Within HSEsol, Ag3CuSe2 in R32, No. 155 is found to have a calculated band gap of 0.43 eV. Within GW (G₀W₀@HSE06), La2Sb2O4I3Br in I4mm, No. 107 is found to have a calculated band gap of 2.37 eV. Within rMGGAC, beta-SnSe (external pressure of 0.5 GPa) (remark: doubtful: the run may have ended in a false, metastable or unconverged electronic or spin state) is found to have a calculated band gap of 0.26 eV. When SnSe (orthorhombic distorted rock salt) at ambient pressure is measured, the band gap is 0.9 eV (300 K, indirect). SbGaH6 in Fm-3m, No. 225 was studied in LDA, where its calculated band gap equals 0.00 eV. Within AM05, Ba2SiTeSe3 in P21/m, No. 11 is found to have a calculated band gap of 1.99 eV. HfO2 in P42/nmc (+1.6% uniaxial strain along [110]) was studied in HSE, where its calculated band gap equals 6.24 eV. When HfO2 (phase not stated) is measured, the band gap is 6.0 eV (gate oxide). Within SOGGA11-X, orthorhombic CsPbBr3 (-1.6% uniaxial strain parallel to [010]) is found to have a calculated band gap of 5.37 eV. Within LDA, MgAu2Al in Fm-3m is found to have a calculated band gap of 0.00 eV. Within HISS, NiCu3Al3 in R3m, No. 160 is found to have a calculated band gap of 0.00 eV. Cd4ZnS3Te2 in Cm, No. 8 was studied in GGA-PBEsol, where its calculated band gap equals 0.53 eV. Within HSE, double perovskite NaLa2TaO6 (shear strain of +3% between the [010] and [001] directions) is found to have a calculated band gap of 5.69 eV. half-Heusler LiInSi was studied in HSE, where its calculated band gap equals 0.52 eV. Within SG4, YRu2Cd3 in P6/mmm, No. 191 is found to have a calculated band gap of 0.00 eV. Within HSE, Co4RhNiAl6 in Imm2, No. 44 (+0.5% uniaxial strain parallel to [001]) is found to have a calculated band gap of 0.00 eV. Within BLYP, trirutile-type MgTa2O6 (ε = +3% along [110], all other strain components zero) is found to have a calculated band gap of 2.88 eV. Experiment gives unstrained MgTa2O6 (P42/mnm) a band gap of 4.28 eV (absorption edge in optical transmission). RuPdPt6Ge4 in Pm was studied in GGA-PBEsol, where its calculated band gap equals 0.00 eV. YRh2B2C in I4/mmm, No. 139 (external pressure of 20 GPa) was studied in HSE, where its calculated band gap equals 0.00 eV. Sc3InGa2Al4Sb10 in C2 was studied in r²SCAN, where its calculated band gap equals 0.76 eV. Within HSE03, Zr3Ru3Si2Ge in P-6, No. 174 is found to have a calculated band gap of 0.00 eV. TiMoVO6 in P-31c, No. 163 (with the lattice vectors of TiMoTaO6) was studied in HSE, where its calculated band gap equals 0.00 eV. Within HSE, Ti2NbMoSe8 in Cm (+0.5% biaxial strain in the (100) plane) is found to have a calculated band gap of 0.00 eV. Within N12-SX, Mg2NiO4 in Imma, No. 74 is found to have a calculated band gap of 2.23 eV. Zn5SeTe4 in Cm was studied in GW (G₀W₀@r2SCAN), where its calculated band gap equals 2.34 eV. Within HSE, TiIrCuIn in F-43m, No. 216 (biaxial ε_∥ = +1.6%, (111) plane) is found to have a calculated band gap of 0.00 eV.